Simulation summary

[DFT (r2SCAN)] Sc5MgAl4 [P4/mmm]: formation energy = -0.39 eV per atom
[DFT (r2SCAN)] gamma''-NbNi3 [I4/mmm]: formation energy = -0.27 eV per atom [lab value: NbNi3 (Pmmn): formation enthalpy = -130 kJ/mol (give or take 0.049, by calorimetry)]
[DFT (PBEsol)] Sn2InCo3 [P6/mmm, hexagonal]: formation energy = -0.10 eV per atom
[rev-vdW-DF2] In4IrBa [Pmma, orthorhombic]: formation energy = -0.37 eV per atom
[DFT (r2SCAN)] Sn2CaBa2N2 [P21/m, monoclinic]: formation energy = -0.69 eV per atom
[hybrid DFT (HSE06)] HgCu2GeSe2S2 [C2, monoclinic]: formation energy = -0.38 eV per atom
[DFT (r2SCAN)] Sn4GeTe4Se [R3m]: formation energy = -0.23 eV per atom
[vdW-DF-cx] EuGe2-type CaSi2 [P-3m1, trigonal]: formation energy = -0.42 eV per atom [lab value: CaSi2 (6-layer polytype, R-3m): formation enthalpy = -113.4 kJ/mol (powder, 298 K, Knudsen effusion mass spectrometry and microbalance)]
[DFT (r2SCAN)] PbHfS3 [Pnma]: formation energy = -1.36 eV per atom
[DFT (r2SCAN)] Sn3Zr5P [P63/mcm, hexagonal]: formation energy = -0.93 eV per atom
[DFT (r2SCAN)] Co2Sc7Te2 [Imm2, orthorhombic]: formation energy = -0.59 eV per atom
[DFT (r2SCAN)] Ga2SiTe [I-42d, tetragonal]: formation energy = -0.20 eV per atom
[hybrid DFT (HSE06)] CuAu-ordered InCuS2: formation energy = -0.64 eV per atom [lab value: InCuS2 (I-42d): formation enthalpy = -221.7 kJ/mol]
[DFT (r2SCAN)] Sc4ZnN3 [P63/mmc, hexagonal]: formation energy = -1.67 eV per atom
[DFT (r2SCAN)] InSc8S4 [I4/m, tetragonal]: formation energy = -1.34 eV per atom
[r2SCAN+rVV10] ZrCaAs2 [R-3m, rhombohedral]: formation energy = -1.42 eV per atom
[r2SCANh] cubic GaAs: formation energy = -0.48 eV per atom [lab value: formation enthalpy = -71 kJ/mol (298 K)]
[hybrid DFT (HSE06)] Ag2Sr3O6 [I4/mmm, tetragonal]: formation energy = -1.37 eV per atom
[DFT (r2SCAN)] La2O3 [P1], no spin: formation energy = -3.61 eV per atom [lab value: La2O3 (P-3m1): formation enthalpy = -435 kcal/mol (298 K)]
[DFT (r2SCAN)] Nb3Al [P63/mmc]: formation energy = -0.09 eV per atom [lab value: Nb3Al (Pm-3n): formation enthalpy = -77 kJ/mol (powder, 298 K, Knudsen effusion vapour pressure)]
[r2SCAN+U] BaCoPO4F [P212121, orthorhombic]: formation energy = -2.80 eV per atom
[hybrid DFT (HSE06)] beta-KSiH3 [Pnma]: formation energy = -0.15 eV per atom
[DFT (r2SCAN)] CdCa5O6 [C2/m, monoclinic]: formation energy = -2.90 eV per atom
[r2SCAN+U] WCoPb2O6 [C2/m, monoclinic]: formation energy = -1.71 eV per atom